Q: What does SevenNet-l3i5+D3(BJ) (machine-learned potential) give for ZnHgSeTe (R3m, no. 160)?
A: The lowest ω_opt(Γ) (< 0 if imaginary) is 17.20 cm-1.

Q: What does hybrid DFT (HSE06) give for Ba3Fe2PbS9 (P-3m1)?
A: The average volume per atom is 24.7 Å³/atom.

Task: estimate the WC result for Al2Ga3PAs4 (R3m, no. 160) (on the lattice of In3Al2PAs4).
Answer: calculated band-gap energy 0.16 eV

Task: estimate the HSE12 result for AlTiRu (I4mm, no. 107) (+6.75% shear strain between [110] and [001]).
Answer: calculated band-gap energy 0.00 eV

Q: What does DFT (PBEsol) give for Rh3Zr2Si (R-3m, no. 166) (remark: without LO-TO splitting)?
A: The top zone-centre optical mode is 408 cm-1.

Task: estimate the DFT (LDA) result for MoTi3Hf2N6 (P-3m1, no. 164).
Answer: D(E) averaged from about 0.4 eV below to about 0.4 eV above EF 0.495 states/eV per atom

Q: What does HISS+SOC give for AgRhMg4 (P4/mmm, no. 123) (at 4.5 GPa)?
A: The average volume per atom is 17.0 Å³/atom.

Task: estimate the DFT (PBEsol) result for NiMo3Ta2 (R-3m, no. 166).
Answer: bulk elastic modulus 245 GPa

Q: What does DFT (r2SCAN) give for VK3O4 (I-42m, no. 121) (-2% biaxial strain in the (001) plane)?
A: The average volume per atom is 19.9 Å³/atom.
In the lab, unstrained VK3O4 (I-42m) shows a volume of 17.82 Å³/atom (diffraction).

Task: estimate the DFT (r2SCAN) result for NbTa (P21/m, no. 11).
Answer: formation enthalpy 0.00 eV/atom

Q: What does PET-OMAD-S+D3(BJ) (machine-learned potential) give for In2Mg2Se3Te2 (P-3m1, no. 164)?
A: The lowest ω_opt(Γ) (< 0 if imaginary) is 28.22 cm-1.

Q: What does r2SCAN+D3(BJ) give for PbCl4 (C2/c)?
A: The calculated band-gap energy is 2.12 eV.

Task: estimate the DFT (PBEsol) result for PtCoHf2Ge2 (P3m1, no. 156).
Answer: in-plane ρλ product 19.78 10⁻¹⁶ Ω m², out-of-plane (c-axis) ρλ product 52.23 10⁻¹⁶ Ω m², Poisson's ratio νH in the Hill approximation 0.323, polycrystalline longitudinal sound velocity 4.470 km s⁻¹, S-wave velocity of the polycrystalline material 2.287 km s⁻¹ and Debye characteristic temperature from elastic data 301.3 K

Task: estimate the DFT (PBEsol) result for B3 ZnO (+2.4% uniaxial strain along [001], other dimensions held).
Answer: E_strain 3.279 meV per atom and tension-positive uniaxial stress 3.989 GPa

Q: What does DFT (r2SCAN) give for CaSnO3 (Cmcm) (-1% uniaxial strain along [100])?
A: The E_strain is 1.336 meV per atom and the tension-positive uniaxial stress is -3.530 GPa.

Task: estimate the r2SCAN+rVV10 result for Ni7Ag (P4/mmm, no. 123).
Answer: D(E) averaged from about 0.2 eV below to about 0.2 eV above EF 1.136 states/eV per atom, spin polarization P close to the Fermi level -72.67 % and largest on-site spin moment 0.796 μB

Task: estimate the DFT (r2SCAN) result for AlIn2AsSb2 (Imm2, no. 44).
Answer: calculated band-gap energy 0.38 eV

Task: estimate the PBEsol+SOC result for R-phase FeBiO3 (-2% biaxial strain in the (10-10) plane).
Answer: magnetic moment 0.00 Bohr magnetons per atom
Measurements on FeBiO3 (perovskite) find a saturation moment per atom of 0.01 μB (in a saturating field, 5 K, weak ferromagnetism of canted antiferromagnet, epitaxial film, SQUID magnetometry).

Task: estimate the hybrid DFT (HSE06) result for ZnAgSO4F (C2/c, no. 15).
Answer: formation enthalpy -1.43 eV/atom

Q: What does N12 give for Hg3BeTe4 (P-4m2, no. 115)?
A: The arithmetic mean of the Voigt and Reuss shear moduli is 17.19 GPa, the VRH Young's modulus is 45.31 GPa, the C11 is 66.07 GPa, the C12 is 22.24 GPa, the C13 is 34.39 GPa and the C33 is 58.66 GPa.

Q: What does DFT (PBEsol) give for AlIn2P2As (I-4m2, no. 119)?
A: The lowest ω_opt(Γ) (< 0 if imaginary) is 55.35 cm-1.

Task: estimate the SOGGA result for AlAg (Pmma, no. 51).
Answer: D(E) averaged from about 0.4 eV below to about 0.4 eV above EF 0.211 states/eV per atom

Task: estimate the SevenNet-l3i5 (machine-learned potential) result for CuBeP (P63mc, no. 186).
Answer: average volume per atom 13.7 Å³/atom

Q: What does DFT (r2SCAN) give for Cu2AgFrTeSe (C2/m, no. 12) (2 + 2 superlattice)?
A: The formation enthalpy is -0.43 eV/atom.